First-principles data

formula  space group  case  method  result  lab value
Ge3H10Cl2N2O4  P-1  -  rVV10  density 2.476 g/cm³; mean distance to the nearest neighbour 1.474 Å; lattice constant a 6.783 Å; lattice constant b 7.627 Å; lattice constant c 10.22 Å; mean distance from the Ge site to its first shell of neighbours 1.528 Å  -
LaYRu2CSi2  Cm  -  r²SCAN  density 6.598 g/cm³; mean distance to the nearest neighbour 2.266 Å; lattice constant a 11.14 Å; lattice constant b 4.104 Å; lattice constant c 7.052 Å; β of the conventional cell 129.0 °  -
BiAsTe3  R3m  -  HSE06+D3  density 7.215 g/cm³; mean distance to the nearest neighbour 2.941 Å; lattice constant a 4.195 Å; lattice constant c 30.21 Å; mean distance from the Te site to its first shell of neighbours 3.018 Å  -
ZrRuCoGa  P4/nmm  -  GGA-PBEsol  density 9.376 g/cm³; mean distance to the nearest neighbour 2.624 Å  -
InAlSe2  I-42d  -  HSE  density 4.420 g/cm³; mean distance to the nearest neighbour 2.607 Å; lattice constant a 7.227 Å; lattice constant c 8.624 Å; mean distance from the Se site to its 2 nearest neighbours 2.395 Å  -
Ti3Mo5  Im-3m  -  r²SCAN  density 8.262 g/cm³; mean distance to the nearest neighbour 2.730 Å; lattice constant a 6.304 Å; mean distance from the Ti site to its 8 nearest neighbours 2.730 Å  -
LaLuAu2O6  R32  -  r²SCAN  density 10.01 g/cm³; mean distance to the nearest neighbour 2.167 Å; lattice constant a 5.903 Å; lattice constant c 13.25 Å; mean distance from the Au site to its 6 nearest neighbours 2.146 Å  -
pyrite-type PbO2  -  biaxially strained by +0.5% in the (001) plane  r²SCAN  density 10.17 g/cm³; mean distance to the nearest neighbour 2.192 Å; shortest distance from Pb to its first shell of neighbours 2.192 Å; longest distance from Pb to its first shell of neighbours 2.205 Å; strain normal to the (001) plane -0.542 %  unstrained PbO2 (phase not stated): density = 9375 kg/m³ (tetragonal)
NiGaF5  Immm  -  r²SCAN  density 4.316 g/cm³; mean distance to the nearest neighbour 1.876 Å; lattice constant a 3.651 Å; lattice constant b 6.233 Å; lattice constant c 7.555 Å; mean distance from the Ni site to its 2 nearest neighbours 1.898 Å  -
Hf4WSe6Te4  P3m1  -  r2SCAN+rVV10  density 7.891 g/cm³; mean distance to the nearest neighbour 2.696 Å; lattice constant a 3.763 Å; lattice constant c 32.30 Å; mean distance from the W site to its 6 nearest neighbours 2.685 Å  -
Au8In  I4/mmm  -  r²SCAN  density 17.39 g/cm³; mean distance to the nearest neighbour 2.932 Å; lattice constant a 8.801 Å; lattice constant c 4.170 Å; mean distance from the Au site to its 12 nearest neighbours 2.938 Å  -
In2Ge2O7  Fd-3m  +2.4% [110] uniaxial strain  HSE  density 6.976 g/cm³; mean distance to the nearest neighbour 1.938 Å; shortest distance from Ge to its first shell of neighbours 1.854 Å; longest distance from Ge to its first shell of neighbours 1.930 Å; mean transverse strain -0.774 %  -
Ti3Ir2Cu  P-3m1  -  r²SCAN  density 11.13 g/cm³; mean distance to the nearest neighbour 2.646 Å; lattice constant a 4.358 Å; lattice constant c 5.365 Å; mean distance from the Ir site to its 11 nearest neighbours 2.784 Å  -
IrGe  Pnma  -  r²SCAN  density 14.03 g/cm³; mean distance to the nearest neighbour 2.482 Å; lattice constant a 5.573 Å; lattice constant b 3.584 Å; lattice constant c 6.280 Å; mean distance from the Ir site to its 6 nearest neighbours 2.536 Å  a = 5.611, b = 3.49, c = 6.281 Å (diffraction, on the paper's own axes)
FePt5  Cmmm  ferromagnetic (110) planes stacked antiferromagnetically  GGA-PBEsol  density 19.64 g/cm³; mean distance to the nearest neighbour 2.699 Å  -
Hf4WSe8Te2  P3m1  -  r2SCAN+rVV10  density 7.814 g/cm³; mean distance to the nearest neighbour 2.669 Å; lattice constant a 3.720 Å; lattice constant c 31.64 Å; mean distance from the W site to its 6 nearest neighbours 2.605 Å  -